Calculated properties

crystal & space group & case & functional & remark & result & experimental value \\
\hline
zinc manganite & Imma & under biaxial strain of +1% in the (001) plane & DFT-PBE & - & distance from oxygen to the furthest atom in its first coordination sphere 2.189 Å & - \\
lithium manganese(III) oxide & Fddd & biaxially strained by -2.25% in the (001) plane, cell otherwise fixed & DFT-PBEsol & - & hole effective mass m_h* harmonically averaged over directions 2.063 m0; maximum local spin moment 3.387 μB; E_strain 12.11 meV per atom; mean in-plane stress σ_∥ (positive = tensile) -9.514 GPa & unstrained LiMnO2 (Pmmn): ordered moment = 3.69 μB (for Mn, 11 K, neutron powder diffraction) \\
MgCdTe2 & I-42d & - & DFT-PBEsol & - & volume 33.8 A^3/atom & - \\
B₅AlN₄P₂ & Cm & - & PET-OMat-S (machine-learned potential) & - & arithmetic mean of the Voigt and Reuss shear moduli 65.48 GPa; VRH-averaged elastic modulus E 164.3 GPa; ν_H 0.255; longitudinal acoustic velocity (polycrystalline average) 8.814 km s⁻¹; v_t (polycrystal) 5.056 km s⁻¹; elastic Debye temperature θ_D 757.6 K & - \\
Ga₃InSe₂S₂ & P3m1 & - & r²SCAN+D4 & - & hole effective mass m_h* harmonically averaged over directions 0.399 m0; arithmetic mean of the Voigt and Reuss shear moduli 18.89 GPa; VRH-averaged elastic modulus E 47.09 GPa; stiffness matrix element C11 99.83 GPa; stiffness matrix element C12 27.73 GPa & - \\
Bi₂MnSe₂Te₂ & R3m & under biaxial strain of +1% in the (0001) plane & MACE-MPA-0+D3(BJ) (machine-learned potential) & - & E_strain 1.174 meV per atom; mean in-plane stress σ_∥ (positive = tensile) 0.665 GPa & - \\
GaInSb₂ & P3m1 & P = 1.5 GPa & DFT-PBEsol & - & dilatation ΔV/V -2.995 % & - \\
ZnCuF₃ & Cmcm & P = 16 GPa & SevenNet-0 (machine-learned potential) & - & volume 10.1 A^3/atom & - \\
copper(II) chloride & - & atomically thin sheet, strained +2% along both in-plane axes & DFT (r2SCAN) & - & maximum local spin moment 0.557 μB & - \\
cesium tin(IV) iodide double perovskite & - & under biaxial strain of -1% in the (110) plane & HSE06@PBE & - & calculated electronic band gap 0.91 eV & - \\
aluminum niobate & Pbcn & under biaxial strain of -2.4% in the (001) plane & DFT-PBEsol & doubtful & hole effective mass m_h* harmonically averaged over directions 1.003 m0 & - \\
Zr₂Ta₂C₃Si & R3m & - & DFT (LDA) & - & volume 13.1 A^3/atom & - \\